Simulation summary

At the PBE0 level, triclinic NaLuHgF6 [#2] shows a calculated band gap of 6.02 eV.
According to r²SCAN+rVV10, orthorhombic SrCrF4 [#36] has a largest atomic moment of 3.06 μB, a magnetisation of 0.00 T and a lead of parallel spins over the best other order of -7.5 meV per magnetic atom.
According to DFT (r2SCAN), orthorhombic PbGeO4 [#65] has a density of 8.21 g/cm³, an energy above competing phases of 121 meV/atom and a cohesive energy of 4.30 eV/atom.
At the DFT (PBE) level, tetragonal SrCuF4 [#140] shows a largest atomic moment of 0.70 μB, a magnetisation of 0.00 T and a lead of parallel spins over the best other order of -2 meV per magnetic atom.
At the r²SCAN+U level, Co11O16 [C2/m] shows an energy of formation of -1.17 eV per atom.
According to hybrid DFT (HSE06), rhombohedral NaAcS2 [#166] has a volume of 27.4 Å³ per atom.
According to DFT (r2SCAN), Gd2Tl [P63/mmc] has a shear modulus of 27 GPa and a Young's modulus of 68 GPa.
At the DFT (r2SCAN) level, rhombohedral Ba2LaI7 [#166] shows an energy of formation of -1.86 eV per atom.
According to r²SCAN+U, monoclinic FeF2 [#12] (remark: the magnetic order is undecided) has a net moment of 0.00 μB per atom. Experimentally, FeF2 (amorphous) has a saturation moment per atom of 1.3 μB (film, approximate; saturated at high field, below 21 K, magnetization).
At the PBE0 level, monoclinic Na3Mg(CO3)(PO4) [#11] shows a volume of 11.6 Å³ per atom. Experiment gives it a volume of 11.58 Å³/atom (300 K, diffraction).
According to DFT (r2SCAN), tetragonal Ni9Si4B2 [#121] has an energy of formation of -0.46 eV per atom.
According to DFT (r2SCAN), Ti3PO2 [P-3m1] has an energy of formation of -1.96 eV per atom.